First-principles data

KVF4 (Pmmn) by r²SCAN => net magnetic moment 0.00 μB per atom
CuAsF4 (Cmmm), at 8 GPa by optB88-vdW => net magnetic moment 0.02 μB per atom
Na2VF6 (P-3m1) by r²SCAN => net magnetic moment 0.11 μB per atom
CoPd (R-3m), -0.5% uniaxial strain along [0001] by GGA-PBEsol => net magnetic moment 1.08 μB per atom [lab value: unstrained CoPd (Fm-3m): saturation moment per atom = 1.16 μB (extrapolated to 0 K and infinite field, magnetic induction)]
Fe2CoPd2 (I4mm) by WC => net magnetic moment 1.57 μB per atom
CoCu (Pm-3m), at 10 GPa by GGA-PBEsol => net magnetic moment 0.71 μB per atom
FeCoNi (I4mm) by GGA-PBEsol => net magnetic moment 1.69 μB per atom [lab value: Fe0.333Co0.333Ni0.333 (alloy, Fm-3m): saturation moment per atom = 1.702 μB (5 K, SQUID magnetometry)]
NdLaBr4, freestanding sheet, +1.5% biaxial strain in its plane by RPBE => net magnetic moment 0.72 μB per atom